Computed values

| Compound | Space group | System | measured | Theory | Remark | Result |
|---|---|---|---|---|---|---|
| delafossite CuYO2 | No. 166 | - | - | PBE | - | mean atomic volume 16 Å3/atom |
| rocksalt CaO | No. 225 | - | Poisson's ratio = 0.218 (rock salt, single crystal, 298 K, Hill average from single-crystal constants, ultrasonic pulse), longitudinal speed of sound = 8.155 km/s (rock salt, 298 K, Hill average of single-crystal constants, ultrasonic pulse), transverse speed of sound = 4.88 km/s (rock salt, polycrystal), Debye temperature = 648 K (from elastic constants at 80-270 K) | PBEsol | - | ν_VRH 0.219; longitudinal wave speed cL in a polycrystal 8.055 km/s; polycrystalline transverse sound velocity 4.833 km/s; Debye temperature from elastic wave velocities 667.8 K |
| AgIn | P-3m1 | - | - | r2SCAN | - | lowest zone-center optical phonon frequency (negative if imaginary) 32.90 cm-1 |
| IrCu | No. 123 | - | - | PBEsol | - | lowest zone-center optical phonon frequency (negative if imaginary) 168.8 cm-1; phonon-limited in-plane resistivity ρab at 300 K 13.01 μΩ cm; phonon-limited resistivity along the c axis at 300 K 17.60 μΩ cm; λep 0.601; average distance an electron travels between collisions at 300 K 3.675 nm |
| MgO | No. 225 | uniaxial strain ε = -1.6% along [001] | - | rigid-ion Morse (force field) | - | strain energy per atom 1.963 meV atom⁻¹; uniaxial normal stress (compression negative) -4.239 GPa |
| β-Li3N | No. 194 | - | - | PBEsol | without LO-TO splitting | highest Γ-point phonon frequency 618 cm-1 |
| cubic GaP | - | under biaxial strain of -2.4% in the (001) plane | - | PET-OMAD-S (machine-learned potential) | - | strain energy per atom 9.332 meV atom⁻¹; mean in-plane stress σ∥ (positive = tensile) -3.162 GPa |
| VWCS | R3m | - | - | r2SCAN | - | density of states N(E) averaged over approximately EF ± 0.2 eV 0.690 states/eV per atom; mean magnitude of the group velocity on the Fermi surface 3.636 10⁵ m/s; ħω_p (directional average) 4.878 eV; ab-plane unscreened plasma frequency 5.183 eV; ⟨ρλ⟩ (orientational average) 9.115 10⁻¹⁶ Ω m²; ρ0λ within the basal plane 8.035 10⁻¹⁶ Ω m² |
| Bi2LuO4Cl | No. 123 | - | a = 3.823, c = 8.856 Å (diffraction) | PBEsol | - | volumetric mass density 8.944 g/cm3; mean NN distance 2.373 Å; a 3.821 Å; lattice parameter c 8.805 Å; avg. NN distance at the Lu site (8 neighbors) 2.333 Å |
| TiPd | No. 123 | - | - | PBEsol | - | elastic stiffness c13 139.8 GPa; elastic stiffness c33 277.0 GPa; elastic stiffness c44 91.77 GPa; ν_VRH 0.333; longitudinal wave speed cL in a polycrystal 5.553 km/s; polycrystalline transverse sound velocity 2.781 km/s |
| antifluorite Li2S | - | +1.5% [110]/[001] shear strain | - | revPBE | - | calculated direct band gap 4.025 eV |
| β-PbF2 | - | under 5 GPa | PbF2 (cubic, Fm-3m) at ambient pressure: C11 = 88.8 GPa (single crystal, 300 K), C44 = 24.52 GPa (single crystal); PbF2 (fluorite, Fm-3m) at ambient pressure: shear modulus = 22.43 GPa (298 K, Hill average of single-crystal elastic constants, resonance), C12 = 47.2 GPa (single crystal), Poisson's ratio = 0.333 (300 K, Hill average of single-crystal elastic constants, ultrasonic pulse); PbF2 (β, Fm-3m) at ambient pressure: Young's modulus = 60.6 GPa | PET-OMAD-S (machine-learned potential) | - | G_Hill 19.70 GPa; E_Hill 55.27 GPa; elastic stiffness c11 122.2 GPa; elastic stiffness c12 80.95 GPa; elastic stiffness c44 19.09 GPa; ν_VRH 0.403 |
| LiTi2 | No. 139 | - | - | r2SCAN | - | ρ0λ within the basal plane 19.22 10⁻¹⁶ Ω m²; ρλ figure of merit for c-axis transport 13.98 10⁻¹⁶ Ω m² |
| Al3Ag | No. 221 | - | - | PET-OMAD-S (machine-learned potential) | - | mean atomic volume 16 Å3/atom |
| MgSr3O4 | No. 221 | - | - | PBE+D3(BJ) | - | mean atomic volume 16 Å3/atom |
| tetragonal MoSrO4 | - | - | - | HSE06@PBE | - | calculated direct band gap 5.573 eV |